Co-Ni-In compound CoNiIn2 (P4/mmm, #123); PBEsol; lattice parameter along the a axis 3.109 Å; lattice constant c 6.113 Å; D_calc 9.759 g/cm^3; mean nearest-neighbor separation 2.675 Å; minimum first-shell coordination distance d_min of In 2.672 Å; d_max from In to its first coordination shell 2.683 Å
palladium selenide Pd4Se (P-421c, #114), ε_[001] = +0.5%, uniaxial; r²SCAN; lattice parameter along the a axis 5.267 Å; lattice constant c 5.725 Å; D_calc 10.55 g/cm^3; mean nearest-neighbor separation 2.469 Å; minimum first-shell coordination distance d_min of Pd 2.469 Å; d_max from Pd to its first coordination shell 3.132 Å [experiment: unstrained Pd4Se (P-421c): a = 5.23, c = 5.646 Å, density 10.74 g/cm³ (pycnometry)]
lutetium bismuth titanium oxide LuBiTi2O6 (P4/mmm, #123), at a pressure of 6 GPa; LDA; lattice parameter along the a axis 3.782 Å; lattice constant c 7.744 Å; D_calc 8.628 g/cm^3; mean nearest-neighbor separation 2.041 Å; minimum first-shell coordination distance d_min of O 1.872 Å; d_max from O to its first coordination shell 2.000 Å
ε-gallium selenide; PBE+D3(BJ); lattice parameter along the a axis 3.780 Å; lattice constant c 15.87 Å; D_calc 5.028 g/cm^3; mean nearest-neighbor separation 2.467 Å [experiment: a = 3.743 Å (ε); GaSe (phase not stated): density 5.03 g/cm³ (298 K)]